GFN1-xTB (tight binding) run on Ge7Sn (P3m1), (0001) plane strained biaxially by +2% finished: elastic strain energy = 6.157 meV/atom, average in-plane normal stress (+ tensile, − compressive) = 2.082 GPa
CHGNet 0.3.0 (machine-learned potential) run on Rb2PtS2 (Immm) finished: volume = 27.6 Å³ per atom; vs observed: volume 26.33 Å³/atom (diffraction)
MACE-MPA-0 (machine-learned potential) run on lanthanum ruthenium aluminum oxide La2RuAlO6 (I4/m) finished: ΔE_f = -2.82 eV/atom
DFT-r2SCAN run on TaB2 (P6/mmm), on the lattice of VB2 (remark: without LO-TO splitting) finished: highest optical phonon frequency at Γ = 972 cm^-1
HSE06@PBE run on Ge2STe (Cm), -3% biaxial strain in the (100) plane finished: calculated smallest valence-to-conduction band gap at the same k-point = 0.528 eV
DFT-PBEsol run on cobalt zirconium nickel silicide CoZrNi2Si4 (Pm) finished: volume = 13.0 Å³ per atom
DFT-PBEsol run on monoclinic zirconium oxide finished: minimum nearest-neighbour distance for Zr = 2.044 angstrom
DFT-r2SCAN run on Au4PbSnP4 (Amm2), -2.25% biaxial strain in the (001) plane finished: volume = 20.2 Å³ per atom
optB86b-vdW run on stannic bromide (P2_1/c), sheared by +2.25% between the [010] and [001] axes finished: calculated smallest valence-to-conduction band gap at the same k-point = 2.447 eV
PBE+D3(BJ) run on MgTe (F-43m) finished: calculated band-gap energy = 2.59 eV; vs observed: band gap 3.5 eV (quoted in the Experimental column of Table 1)
MACE-MPA-0 (machine-learned potential) run on pyrochlore Hg2Ta2O7 finished: Voigt–Reuss–Hill shear modulus = 67.32 GPa, Hill Young's modulus E_H = 175.8 GPa, elastic modulus C11 = 230.0 GPa, elastic modulus C12 = 111.5 GPa, elastic modulus C44 = 73.30 GPa, Poisson's ratio ν_H in the Hill approximation = 0.306
DFT (LDA) run on CoZnO2 (P3m1), -2% biaxial strain in the (0001) plane (remark: not the ground state) finished: out-of-plane strain ε_⊥ for the (0001) orientation = 2.177 %